Crystal  Space group  System  Method  Remark  Result  experiment
NbCuAl  No. 107  neutral interstitial H, supercell of 27 atoms  DFT (LDA)  -  N(E) within ~0.4 eV of EF 0.395 states/eV per atom  -
Mg2PbS3  P-3m1  (11-20) surface, 9.5 Å film  hybrid DFT (HSE06)  -  E_surf 0.65 J m-2  -
MgMnBi2S4Cl2  No. 12  (010) surface plane, 5.7 Å thick film  DFT (r2SCAN)  not the ground state  VBM depth below vacuum 5.16 eV  -
RbNaO  No. 129  neutral vacant Na site, 24-atom host supercell, chemical potentials taken from the elemental phases  PBEsol+D3(BJ)  doubtful: it includes the strain energy of another functional's geometry  E_f 2.63 eV  -
SrAuBi  No. 186  (11-20) surface plane, 4.8 Å thick film  PET-OMat-S (machine-learned potential)  -  E_surf 0.50 J m-2  -
La2RhPdGe4  Amm2  (110) surface, 6.2 Å film  DFT-PBEsol  -  N(E) within ~0.2 eV of EF 0.537 states/eV per atom  -
Cs4Au2AsBi  No. 38  neutral interstitial Li, 32-atom host supercell, chemical potentials taken from the elemental phases  TM  doubtful: it includes the strain energy of another functional's geometry  E_f 0.83 eV  -
YMnAu4  P4/mmm  (110) surface, 10.0 Å film  DFT-PBEsol  -  electron work function 4.14 eV  -
TaSn3S2Se6  No. 10  -  r²SCAN+D3(BJ)  -  formation energy from the elements -0.57 eV per atom  -
RuNi2Cu  P-6m2  (11-20) surface, 3.8 Å film  DFT-PBEsol  -  N(E) within ~0.2 eV of EF 1.536 states/eV per atom; spin polarization near the Fermi level -35.89 %; largest local spin magnetic moment μ_spin 0.481 μ_B  -
HfSn3S4Se4  No. 156  neutral Hf on the Sn site (site 1 of 3), supercell of 36 atoms  r²SCAN+D3(BJ)  -  computed largest eigenvalue gap in the neighborhood of the Fermi level 0.723 eV; computed occupied-unoccupied gap 0.723 eV  -
Sn2TiO4  No. 135  As substitutional on Ti, on 1 of 4 sublattice sites  DFT-PBEsol  doubtful: the k-mesh, or the interpolation on it, may be too coarse  total spin moment ms of the cell 0.500 μ_B; largest local spin magnetic moment μ_spin 0.147 μ_B  -
HfPt4S4Se6  No. 8  -  r²SCAN+D3(BJ)-ATM+SOC  -  hole conductivity effective mass (directional harmonic mean) 0.610 m_0  -
RuAgCuO4  Imma  neutral Ag-on-Ru antisite, 28-atom cell  DFT (r2SCAN)  doubtful  N(E) within ~0.4 eV of EF 0.389 states/eV per atom; spin polarization near the Fermi level 13.12 %; total spin moment ms of the cell 3.126 μ_B; largest local spin magnetic moment μ_spin 1.429 μ_B  -
Ca2Pd2Ge  No. 15  -  rMS-RPBEl  doubtful: it includes the strain energy of another functional's geometry  formation energy from the elements -0.75 eV per atom  -
ordered Al0.5In0.5N  No. 123  -  rSCAN  -  mixing enthalpy with respect to Fm-3m InN and Fm-3m AlN 323.1 meV per atom  -
Pt5NiP  P4/mmm  As substituting for P, 1 in 4  DFT-PBEsol  -  lattice parameter a 3.855 Å; unit-cell parameter c 6.907 Å; average bond length at the dopant site (8 nearest neighbors) 2.481 Å  -
PdNi7Ge2Si6  No. 6  neutral Ge self-interstitial, supercell of 32 atoms  DFT-PBEsol  -  N(E) within ~0.4 eV of EF 0.329 states/eV per atom  -
PdF4  -  Co substitutional on Pd in a sheet, on 1 of 4 sublattice sites  r²SCAN+rVV10  -  electron work function 9.44 eV  -
CaCu5-type YCo5  -  -  DFT (r2SCAN)  -  N(E) within ~0.4 eV of EF 1.088 states/eV per atom; spin polarization near the Fermi level -71.19 %; largest local spin magnetic moment μ_spin 1.861 μ_B  ordered moment = 1.77 μB (for Co, polarized neutron diffraction)
In3GaPSb3  No. 160  (11-20) surface plane, 6.6 Å thick film  hybrid DFT (HSE06)  -  VBM depth below vacuum 5.09 eV  -
Pd3Ni4  No. 160  (11-20) surface plane, 3.9 Å thick film  DFT (r2SCAN)  -  E_surf 1.94 J m-2  -
B5P2AsSb2  No. 1  -  hybrid DFT (HSE06)  -  formation energy from the elements -0.04 eV per atom  -
trigonal Rb2GeF6  -  -  WC  -  computed band-gap energy 6.07 eV  -